Computed values

Formula, Symmetry, Case, Method, Remark, Result, experiment
CaVAsO6, Cm, -1% biaxial strain in the (001) plane, rev-vdW-DF2, -, computed smallest direct gap 2.229 eV, -
tetragonal tungsten silicide, I4/mmm, "-3% uniaxial strain along [100], other dimensions held", rev-vdW-DF2, -, "density of states within about 0.2 eV of the Fermi level 0.113 states/eV per atom; energy relative to the unstrained cell 17.14 meV/atom; uniaxial stress, positive in tension -13.75 GPa", -
MoP2, C2/m, -, MACE-MPA-0 (machine-learned potential), -, volume 14.8 Å³/atom, -
Mg2Sb, Fm-3m, -, GGA-PBEsol, -, volume 26.8 Å³/atom, -
Rb2LiLuCl6, R-3m, on the lattice of Cs2LiLuCl6, r²SCAN+rVV10, -, hole mass (harmonic mean over directions) 1.850 m_e, -
MoSi3C4, P3m1, -, PET-MAD-S 1.6 (machine-learned potential), without LO-TO splitting, highest zone-center phonon 838 cm-1, -
Hf9Nb, P-6m2, at 10 GPa, GGA-PBEsol, -, density of states within about 0.2 eV of the Fermi level 0.968 states/eV per atom, -
TiMoN2, P-6m2, at 9 GPa, PET-OMat-S (machine-learned potential), -, volume 9.7 Å³/atom, -
GeSi9, R3m, +2% uniaxial strain along [1-100], r²SCAN, -, hole mass (harmonic mean over directions) 0.204 m_e, -
Ta3V, P2/m, -0.8% biaxial strain in the (001) plane, GGA-PBEsol, -, volume 16.5 Å³/atom, -
CdI2-type magnesium dibromide, -, +1% biaxial strain in the (0001) plane, PBE+D3(BJ), -, "energy relative to the unstrained cell 1.058 meV/atom; mean in-plane stress, positive in tension 0.705 GPa", -
Mn3AgN, P-4m2, +1% biaxial strain in the (001) plane, PET-OMat-S (machine-learned potential), doubtful, volume 12.9 Å³/atom, unstrained Mn3AgN (Pm-3m): volume = 12.99 Å³/atom (diffraction)
Zr5CN4, I4/m, -, AM05, -, computed band gap 0.00 eV, -
cobalt metal, Fm-3m, -, r²SCAN, -, density of states at the Fermi level 0.628 states/eV per atom; mean Fermi velocity 5.688 10⁵ m/s; spin polarisation near the Fermi level -61.16 %; largest spin moment on one atom 1.961 μB, "Co (cubic close-packed (fcc), nanocrystalline, Fm-3m): ordered moment = 1.8 μB (film, 21.6 nm, for Co, 300 K, SQUID magnetometry)"
In2GaTe2Se, Immm, at 3 GPa, GGA-PBEsol, -, density of states within about 0.2 eV of the Fermi level 0.336 states/eV per atom, -
BiSbTe3, R3m, at 1.5 GPa, PBE+D3(BJ), -, lattice constant a 4.288 Å; lattice constant c 29.52 Å; density 7.562 g/cm³; mean distance to the nearest neighbour 3.044 Å; shortest distance from Bi to its first shell of neighbours 3.049 Å; longest distance from Bi to its first shell of neighbours 3.201 Å, -
alpha-caesium lead bromide, -, "+1.5% biaxial strain in the (001) plane, other dimensions held", DFT-LDA, -, mean distance to the nearest neighbour 3.156 Å; shortest distance from Cs to its first shell of neighbours 4.122 Å; longest distance from Cs to its first shell of neighbours 4.153 Å, -
wurtzite indium monoantimonide, P63mc, -, GGA-PBEsol, -, lattice constant a 4.598 Å; lattice constant c 7.566 Å; density 5.671 g/cm³; mean distance to the nearest neighbour 2.821 Å, "InSb (P63mc): a = 4.571, c = 7.522 Å (nanostructure, X-ray diffraction); InSb (zincblende, F-43m): density = 5.7751 g/cm³ (300 K)"
NbP2, I4/mmm, on the lattice of NbAs2, GGA-PBE, -, computed band gap 0.00 eV, -
Cs2Pb2Cl3I3, Pmm2, at 1.5 GPa, HSE06@PBE, -, computed smallest direct gap 2.254 eV, -
CaMnO2, C2/m, -, GGA-PBE, -, volume 12.5 Å³/atom, -
In2GaSb3, Imm2, +3.6% uniaxial strain along [100], r²SCAN, doubtful, energy relative to the unstrained cell 7.973 meV/atom, -
CsKTeCl6, F-43m, +3% biaxial strain in the (111) plane, GGA-PBE, -, computed band gap 2.71 eV, -
Lu12Ni2In3, I4/mmm, -, GGA-PBE, -, formation energy -0.32 eV/atom, -